Crystal, Space group, System, Functional, Remark, Result, measured
AlCuSn, Fmmm, -, DFT-LDA, without LO-TO splitting, highest optical phonon frequency at Γ 220 cm-1, -
ordered Cd₀.₂Hg₀.₈S, R3m, -, DFT (PBE), -, E_f -0.27 eV per atom, -
rutile-type calcium bromide, -, -2% uniaxial strain along [110], HSE06@PBE, -, calculated min. direct gap 5.868 eV, -
manganese selenide, F4̄3m, spins alternating (111) planes, DFT (r2SCAN), -, average volume per atom 25.1 Å^3/atom, MnSe (F-43m): volume = 24.64 Å³/atom (diffraction)